{"compound": "CaF2-type platinum dialuminide", "observed": "formation enthalpy = -252 kJ/mol (quoted from the de Boer and Pretorius compilations)", "method": "RPA@PBEsol", "remark": "doubtful: it includes the strain energy of another functional's geometry", "formation energy per atom [eV per atom]": -0.90}